Simulation summary

HSE12s predicts that a (010)-oriented surface of orthorhombic SrAuP in Cmc21 (11.5 Å film) has a calculated minimum vertical band gap of 0.476 eV. SCAN+rVV10 predicts that a (010)-oriented surface of orthorhombic Al2PSb in Pmc21 (14.2 Å film) has a calculated minimum vertical band gap of 0.763 eV. v2-sregTM gives orthorhombic MgH2OCl2 in Pnma a calculated minimum vertical band gap of 5.694 eV. In the lab, Bi2Se3 (R-3m) shows an optical gap of 0.3 eV (infrared transmission and reflection on cleaved flakes). HSEsol gives a (100)-oriented surface of monoclinic Bi2Se3 in P21/m (7.2 Å film) a calculated minimum vertical band gap of 1.666 eV. HSE06+D3(BJ) predicts that a sheet of PtTeSe4 in C2/m (2 layers) has a calculated minimum vertical band gap of 0.637 eV. HSE06 hybrid DFT predicts that a (010)-oriented surface of monoclinic In4NP2As in Cm (8.0 Å film) has a calculated minimum vertical band gap of 1.480 eV. HSE06 hybrid DFT gives the (10-10) surface of Sr2MgS3 in P-3m1 (10.5 Å film) a calculated minimum vertical band gap of 2.423 eV. HSE06 hybrid DFT gives the (010) surface of RbTlCdSe2 in C2/m (4.4 Å film) a calculated minimum vertical band gap of 2.712 eV. PBEsol+D3 gives the (100) surface of SrCaHgAs2 in Cmc21 (8.7 Å film) a calculated minimum vertical band gap of 0.702 eV. HSE03 predicts that orthorhombic SrAu2SnS4 in I222 has a calculated minimum vertical band gap of 2.122 eV. HSEsol gives Cu2ZnBr4 in I-42m a calculated minimum vertical band gap of 2.714 eV. HSE12s predicts that a (001)-oriented surface of monoclinic RbNaCdO2 in C2/c (9.6 Å film) has a calculated minimum vertical band gap of 2.633 eV.